Simulation summary

skutterudite RhSb₃, at the r²SCAN equilibrium geometry
functional: HSE06
calculated minimum vertical gap between the valence and conduction bands: 0.13 eV

In₂BP₃O₁₂ (space group P6₃/m), at the r²SCAN equilibrium geometry
functional: r2SCANh
calculated minimum vertical gap between the valence and conduction bands: 5.81 eV

cubic ZnSe
functional: HSE06
calculated minimum vertical gap between the valence and conduction bands: 2.33 eV
measured: band gap 2.58 eV (298 K, direct)

alpha-La₂S₃
functional: HSE06
calculated minimum vertical gap between the valence and conduction bands: 1.74 eV
measured: La2S3 (γ, Th3P4-defect structure, I-43d): optical gap 2.8 eV

vacancy-ordered double perovskite Cs₂SnBr₆
functional: r2SCAN0
calculated minimum vertical gap between the valence and conduction bands: 3.60 eV

LiYF4 (space group I41/a), on the r2SCAN structure
functional: evGW0
calculated minimum vertical gap between the valence and conduction bands: 13.07 eV
measured: band gap 10.3 eV (scheelite, single crystal)

NiSO₄ (space group Cmcm)
functional: PBE0
calculated minimum vertical gap between the valence and conduction bands: 6.03 eV

PrScO3 (space group Pnma)
functional: PBE
remark: 4f levels left out
calculated minimum vertical gap between the valence and conduction bands: 4.32 eV
measured: band gap 4.74 eV

P-phase NaNbO3 (space group Pbcm), on the r2SCAN structure
functional: G0W0@PBE
calculated minimum vertical gap between the valence and conduction bands: 4.11 eV
measured: smallest direct gap 4.45 eV (295 K, spectroscopic ellipsometry)

LBO (LiB₃O₅), at the r²SCAN equilibrium geometry
functional: QSGW
calculated minimum vertical gap between the valence and conduction bands: 11.60 eV
measured: band gap 7.78 eV (298 K, direct)

CaSiN₂ (space group Pbca)
functional: MS2
calculated minimum vertical gap between the valence and conduction bands: 3.82 eV
measured: optical gap 4.16 eV (orthorhombic, approximate value, diffuse reflection spectrum)

ilmenite NaBiO₃ (space group R3̄), at the r²SCAN equilibrium geometry
functional: B3LYP
calculated minimum vertical gap between the valence and conduction bands: 2.99 eV

SbSeI (space group Pnma)
functional: HSE06, corrected for spin-orbit coupling
calculated minimum vertical gap between the valence and conduction bands: 1.94 eV

CsLiSO₄ (space group Pnma)
functional: HSEsol
calculated minimum vertical gap between the valence and conduction bands: 7.09 eV

GaF₃ (space group R3̄c)
functional: rev-vdW-DF2
calculated minimum vertical gap between the valence and conduction bands: 4.95 eV
measured: band gap 9.6 eV (rhombohedral)

RbPb₂Cl₅ (space group P2₁/c), using the r2SCAN-rVV10 relaxed structure
functional: HSE06 with spin-orbit coupling
calculated minimum vertical gap between the valence and conduction bands: 4.09 eV
measured: band gap 4.83 eV (monoclinic)